- Ti3TaNb2W3Al3 (Imm2): PET-OMat-S+D3(BJ) (machine-learned potential) V/N 16.0 Å³/atom
- intermetallic Ta₄Nb₃Ti (P4/mmm): PBEsol V/N 17.4 Å³/atom
- Mo₃Se₄TeS (Cm): r2SCAN+rVV10 V/N 21.6 Å³/atom
- fluorite-type PtSn₂: optB88-vdW V/N 24.3 Å³/atom [measured: volume = 22.25 Å³/atom (diffraction)]
- silver thallium telluride AgTlTe (P6̄m2): r2SCAN V/N 31.0 Å³/atom [measured: AgTlTe (Pnma): volume = 27.63 Å³/atom (diffraction)]
- intermetallic Ta₃AgAu (I4mm): r2SCAN+SOC V/N 17.5 Å³/atom
- rock-salt PbTe (Fm3̄m), uniaxially strained by +2.25% along [110]: GFN1-xTB (tight binding) V/N 30.3 Å³/atom [measured: unstrained PbTe (Fm-3m): volume = 33.60 Å³/atom (diffraction)]
- intermetallic Ti₂VBi (P4/mmm): PBEsol V/N 17.3 Å³/atom
- GaAl2P3 (P3m1): r2SCAN V/N 20.4 Å³/atom
- magnesium lanthanum oxide MgLa₃O (Pm3̄m): r2SCAN V/N 26.8 Å³/atom
- ordered MgSe₀.₅Te₀.₅ (R3̄m): r2SCAN V/N 23.3 Å³/atom
- Rb₂Li₂CaZnSe₄ (C222): PBEsol V/N 26.8 Å³/atom
- MgScGaO4 (Imma): PBEsol V/N 10.9 Å³/atom
- CsMgN₃O₆ (R3): r2SCAN V/N 13.6 Å³/atom
- Sc2GaSi2 (P4/mbm): optPBE-vdW V/N 17.8 Å³/atom
- F (I4/m): rVV10 V/N 15.4 Å³/atom
- MnP-type ZrTe: HSE06 V/N 24.2 Å³/atom [measured: volume = 24.20 Å³/atom (293 K, diffraction)]
- GeSi₂ (I4₁/amd), at p = 0.5 GPa: PET-MAD-S 1.6 (machine-learned potential) V/N 20.8 Å³/atom
- BeZn₅S₄Te₂ (Cm): PET-MAD-S 1.6 (machine-learned potential) V/N 21.5 Å³/atom
- L21 TaCo₂Al: MACE-MPA-0 (machine-learned potential) V/N 12.9 Å³/atom
- Sr2PdTeO6 (C2/m): PBEsol V/N 13.7 Å³/atom
- LuAlSi₂O₇ (C2): BLYP V/N 11.5 Å³/atom
- Sc2S2Se (Immm): optB88-vdW V/N 22.6 Å³/atom
- rubidium potassium thallium bromide RbKTl₂Br₄ (P2/m): PET-MAD-S 1.6 (machine-learned potential) V/N 38.2 Å³/atom
- In₄AsPBi₂ (I4̄), (001)-plane biaxial strain: +1.5%: r2SCAN V/N 32.7 Å³/atom
- titanium indium antimonide Ti₂InSb₃ (P4̄m2): r2SCAN V/N 21.9 Å³/atom
- intermetallic Co₂PdSn₄ (R3̄m), (0001)-plane biaxial strain: +2.25%: HSE06 V/N 19.0 Å³/atom
- intermetallic HfAgNiCu (Pmmm): PET-OMat-S (machine-learned potential) V/N 15.4 Å³/atom
- intermetallic NiIn₂ (Fm3̄m): SevenNet-l3i5 (machine-learned potential) V/N 20.3 Å³/atom
- intermetallic Ca₂PdCu (Fm3̄m): OFR2 V/N 21.3 Å³/atom
- LuOI (P4/nmm): r2SCAN+D3(BJ) V/N 22.7 Å³/atom [measured: volume = 22.80 Å³/atom (293 K, diffraction)]
- high-pressure δ-V₂O₅: N12 V/N 10.2 Å³/atom [measured: V2O5 (Pmmn): volume = 12.65 Å³/atom (diffraction)]